DFT results

When α-quartz germania (under uniaxial strain of +1.6% in the [1-100] direction, other dimensions fixed) is calculated with GGA-PBEsol, the static k value is 6. As measured, unstrained GeO2 (phase not stated) has a static permittivity of 7.44 (in the basal plane, 298 K, infrared). We ran HSE06+D3(BJ) on SbAs3O2S4 (space group Cm) and found that its E_f is -0.4 eV/atom. When monoclinic Na2ZnSnSeTe3 (space group Cm) is calculated with vdW-DF2, the average volume per atom is 37 Å³ per atom. When orthorhombic HgAs2 (space group Pna21) is calculated with r²SCAN, the mass density is 7.040 g/cm³, the avg. NN distance rNN is 2.481 angstrom, the a-axis length is 10.33 angstrom, the b-axis lattice constant is 5.792 angstrom, the c is 5.524 angstrom and the mean As–neighbor distance (2 nearest neighbors) is 2.436 angstrom. We ran r2SCAN0 on zinc blende aluminum phosphide (-3% (111) biaxial strain) and found that its theoretical lowest direct bandgap is 5.118 eV. In the lab, unstrained AlP (F-43m) shows a smallest direct gap of 3.62 eV (experimental value from Madelung's handbook). We ran LDA on rhombohedral graphite (C) (space group R-3m) (at 4.5 GPa) and found that its lowest zone-center optical phonon frequency (negative if imaginary) is 815.1 cm^-1. We ran HSE06+BSE on BaLuO6Br (space group P312) (at 6 GPa) (remark: doubtful) and found that its Eb (lowest direct exciton) is 1.179 eV. When tetragonal NaH2N (space group P-421m) (-1.5% (001) biaxial strain) is calculated with r2SCAN+D3(BJ), the lowest zone-center optical phonon frequency (negative if imaginary) is 149.2 cm^-1. When monoclinic Rb2AuCuS2 (space group C2/m) is calculated with PET-OMAD-S (machine-learned potential), the G_Hill is 7.44 GPa, the isotropic Young's modulus in the Voigt–Reuss–Hill (VRH) scheme is 19.49 GPa, the Poisson's ratio (Voigt–Reuss–Hill average) is 0.310, the speed of sound (longitudinal, polycrystalline) is 2.473 km s⁻¹, the transverse elastic wave velocity in the polycrystal is 1.298 km s⁻¹ and the Debye temperature ΘD from the average sound velocity is 137.5 K. We ran GLLB-SC on BaSnS2 (space group Pm) and found that its theoretical bandgap energy is 1.6 eV. Measurements on BaSnS2 (monoclinic, P21/c) find a band gap of 2.4 eV. We ran GGA-PBEsol on β-NbNO and found that its average volume per atom is 11 Å³ per atom. Experiment gives it a volume of 10.65 Å³/atom (diffraction). We ran r²SCAN on orthorhombic Ba4BiAsO8 (space group Cmmm) and found that its harmonic mean of the directional hole effective masses is 1.151 m_0. When cubic Ti2NbZn (space group Fm-3m) is calculated with LDA, the average volume per atom is 15 Å³ per atom. When tetragonal MnIr2Al3 (space group P4/mmm) is calculated with r²SCAN (remark: doubtful), the bulk modulus B0 is 167 GPa. When cubic ZnGaAl (space group F-43m) is calculated with GGA-PBEsol, the resistivity ρ at 300 K is 10 μΩ-cm. We ran r²SCAN on chalcopyrite silver aluminium selenide (space group I-42d) (remark: without LO-TO splitting) and found that its maximum zone-center phonon frequency (no LO-TO splitting) is 360 cm^-1. We ran DD-r2SCANH on tetragonal ordered In0.8Al0.2As (space group I-4) and found that its theoretical lowest direct bandgap is 0.937 eV. We ran PET-OMat-S (machine-learned potential) on Pt4ZnGe2 (space group P4/mmm) (remark: without LO-TO splitting) and found that its maximum zone-center phonon frequency (no LO-TO splitting) is 232 cm^-1. When monoclinic CdMg3Se2STe (space group Cm) is calculated with HSE, the theoretical lowest direct bandgap is 2.513 eV. We ran r²SCAN on Li2ZnSc2Se4S (space group Cm) and found that its average volume per atom is 25 Å³ per atom. We ran LC-ωPBE on tetragonal LaCu2BiO2Se2 (space group P4mm) (+0.5% (100) biaxial strain) and found that its theoretical lowest direct bandgap is 5.423 eV. When tetragonal dinickel boride (space group I4/mcm) (at 3 gigapascals) is calculated with r²SCAN (remark: without LO-TO splitting), the maximum zone-center phonon frequency (no LO-TO splitting) is 507 cm^-1. We ran GGA-PBEsol on monoclinic HgCd2STe2 (space group Cm) and found that its G_Hill is 14.85 GPa, its isotropic Young's modulus in the Voigt–Reuss–Hill (VRH) scheme is 40.28 GPa, its Poisson's ratio (Voigt–Reuss–Hill average) is 0.356, its speed of sound (longitudinal, polycrystalline) is 3.231 km s⁻¹, its transverse elastic wave velocity in the polycrystal is 1.526 km s⁻¹ and its Debye temperature ΘD from the average sound velocity is 162.9 K. When triclinic MgCdSn2P2As2 (space group P1) (uniaxially strained by +3% along [100]) is calculated with HSE, the longest Cd–neighbour distance in the first coordination sphere is 2.683 angstrom and the average lateral strain is -1.039 %. We ran GGA-PBEsol on tetragonal PbCaF4 (space group P4/mmm) (remark: without LO-TO splitting) and found that its maximum zone-center phonon frequency (no LO-TO splitting) is 362 cm^-1. When ZrTi2S3Se3 (space group P3m1) is calculated with r²SCAN (remark: doubtful: it includes the strain energy of another functional's geometry), the E_f is -1.4 eV/atom. When CuAlW2O8 (space group C2/c) is calculated with HSE, the mean Al–neighbor distance (6 nearest neighbors) is 1.916 angstrom. We ran SevenNet-l3i5 (machine-learned potential) on trigonal SrLaAg2Sb2 (space group P-3m1) and found that its C44 is 16.63 GPa, its Poisson's ratio (Voigt–Reuss–Hill average) is 0.342, its speed of sound (longitudinal, polycrystalline) is 3.330 km s⁻¹, its transverse elastic wave velocity in the polycrystal is 1.634 km s⁻¹ and its Debye temperature ΘD from the average sound velocity is 179.0 K. When monoclinic Ag3SiF7 (space group Cm) is calculated with DD-r2SCANH+SOC, the theoretical lowest direct bandgap is 5.224 eV. When tetragonal Zr2TiNbGe2 (space group P-4m2) is calculated with GGA-PBEsol, the E_f is -0.8 eV/atom. We ran optB88-vdW on Fe2In3 (space group P-3m1) and found that its magnetization M is 0.9 μB per atom. We ran GGA-PBEsol on orthorhombic MnPd3O6 (space group Cmmm) and found that its magnetization M is 0.4 μB per atom.